First-principles data

Formula & Space group & Method & Volume [Å3/atom] & experiment \\
\hline
Cu$_{2}$MnPtS$_{4}$ (copper manganese platinum sulfide) & Fmm2, No. 42 & PBEsol & 17.3 & - \\
B1 RbF & - & PBEsol & 22.1 & volume 22.43 Å³/atom (diffraction) \\
Re$_{2}$WMoTe$_{8}$ (rhenium tungsten molybdenum telluride) & Pm, No. 6 & PBE+D3(BJ) & 24.4 & - \\
PbSiCl$_{6}$ & C2, No. 5 & optB88-vdW & 28.7 & - \\
WMoS$_{4}$ (tungsten molybdenum sulfide) & C2/m, No. 12 & PET-OMAD-S+D3(BJ) (machine-learned potential) & 16.4 & - \\
rhombohedral LaGaO3 & R-3c & MACE-MPA-0+D3(BJ) (machine-learned potential) & 11.9 & volume 11.91 Å³/atom (diffraction) \\
defect chalcopyrite CdGa$_{2}$Te$_{4}$ & I$\bar{4}$, No. 82 & MS2 & 32.0 & volume 31.32 Å³/atom (diffraction) \\
GaNbS$_{2}$Se$_{2}$ & Pm, No. 6 & PBE+D3(BJ) & 21.5 & - \\
SrYCoO$_{4}$ (strontium yttrium cobalt oxide) & I4mm, No. 107 & MACE-MPA-0 (machine-learned potential) & 12.5 & - \\
Si$_{2}$Te$_{3}$S & C2, No. 5 & PBE & 32.3 & - \\
LuTaO4 & Cmmm & MACE-MPA-0 (machine-learned potential) & 13.0 & LuTaO4 (P2/c): volume 11.92 Å³/atom (diffraction) \\
Cu2GaAlO4 & P-3m1 & SevenNet-l3i5 (machine-learned potential) & 10.8 & - \\